C6H16CaN14O10 (P-1): theory against experiment

Volume. Calculations give 10.09 Å³/atom with r²SCAN+rVV10. In the lab it is 10.54 Å³/atom (116 K, diffraction).